{"compound": "chalcopyrite BeSiN2", "space_group": "I-42d", "method": "r2SCAN", "K0 [GPa]": 238}
{"compound": "LiBO2", "space_group": "P21", "method": "HSE06, on the structure from r2SCAN", "high-frequency dielectric constant (HSE06)": 2.43}
{"compound": "Cd4SeS3", "space_group": "Pmn21", "method": "r2SCAN+rVV10", "E_f [eV per atom]": -0.77}
{"compound": "P2O", "space_group": "Cmce", "method": "rev-vdW-DF2", "total magnetic moment per atom [μ_B/atom]": 0.00}
{"compound": "Mg3SbAs", "space_group": "P3m1", "system": "temperature: 300", "method": "Boltzmann equation in r2SCAN+rVV10", "r2SCAN BTE lattice thermal conductivity at 300 K, averaged over x, y and z [W m⁻¹ K⁻¹]": 1.14, "r2SCAN BTE phonon thermal conductivity κph in the direction of poorest heat conduction at 300 K [W m⁻¹ K⁻¹]": 1.09, "κL anisotropy (max/min) at 300 K from the r²SCAN phonon BTE": 1.15, "average phonon linewidth-to-frequency ratio at 300 K from the Boltzmann transport equation with r2SCAN [%]": 7.20, "ratio of coherence conductivity κc to total lattice thermal conductivity κL at 300 K (BTE with the r2SCAN functional) [%]": 18.00}
{"compound": "Sr4Ba2Ge3N4", "space_group": "Ccce", "method": "a learned potential, on a structure that the potential relaxed and DFT didn't", "volume after relaxation with a machine-learning interatomic potential instead of DFT [Å^3/atom]": 25.12, "MLIP formation energy (MLIP-relaxed structure, no DFT relaxation) [eV per atom]": -0.663, "energy relative to competing phases from a machine-learning potential, on a geometry optimized with the potential but not with DFT [meV per atom]": 65}
{"compound": "MnCd2In4Pb2", "space_group": "P-1", "method": "r2SCAN", "total magnetic moment per atom [μ_B/atom]": 0.00}
{"compound": "HfScTe3", "space_group": "R-3", "method": "r2SCAN", "crystal density [g/cm^3]": 6.86, "energy relative to competing phases [meV per atom]": 1, "E_coh [eV per atom]": 4.62, "DOS(EF) [per eV per atom]": 0.44}
{"compound": "(010) Mn2TeS surface", "space_group": "Pmn21", "method": "r2SCAN+rVV10", "γ_surf [J/m²]": 0.69}
{"compound": "wurtzite AlP", "space_group": "P63mc", "system": "temperature: 300", "method": "HSE06", "lattice part of the thermal conductivity parallel to c at 300 K (Boltzmann transport theory, HSE06 hybrid DFT) [W m⁻¹ K⁻¹]": 88.84, "experimental value": "AlP (cubic, F-43m): thermal conductivity = 92 W/(m K)"}
{"compound": "NiTc9", "space_group": "P21/m", "method": "r2SCAN", "average volume per atom [Å^3/atom]": 13.8}
{"compound": "ZnAg2SiTe4", "space_group": "I-4", "system": "temperature: 600, bands: hse06, carriers: holes, doping: 19", "method": "AMSET without the carriers' screening of phonons (r2SCAN's bands fitted to HSE06's, with spin-orbit coupling)", "p-type carrier mobility at 600 K computed with AMSET [cm²/Vs]": 50, "second-best-axis μp at 600 K computed with AMSET [cm²/Vs]": 46, "fraction of hole scattering due to polar phonons in the pure crystal at 600 K [%]": 91, "1/τ_POP (holes, pure crystal, 600 K) [per ps]": 62.1, "hole mobility at p = 10¹⁹ cm⁻³ and 600 K (AMSET) [cm²/Vs]": 37, "σ (p = 10¹⁹ cm⁻³, 600 K, AMSET) [S/cm]": 59}
{"compound": "Ir3Rh2AgSb4Te2Se6", "space_group": "P-3", "method": "r2SCAN+rVV10", "total magnetic moment per atom [μ_B/atom]": 0.00}
{"compound": "BaMn2As2O8", "space_group": "R-3", "method": "r2SCAN+U", "site magnetic moment (max.) [μ_B]": 4.22, "magnetic polarization J [T]": 0.00, "ferromagnetic stabilization energy relative to the lowest competing magnetic order [meV per magnetic atom]": -52.3}
{"compound": "Al2SrO4", "space_group": "C2", "method": "r2SCAN", "average volume per atom [Å^3/atom]": 13.8, "experimental value": "Al2SrO4 (P21): volume = 13.71 Å³/atom (diffraction)"}
{"compound": "InZnCdOF5", "space_group": "Cmmm", "method": "r2SCAN+rVV10", "E_f [eV per atom]": -2.44}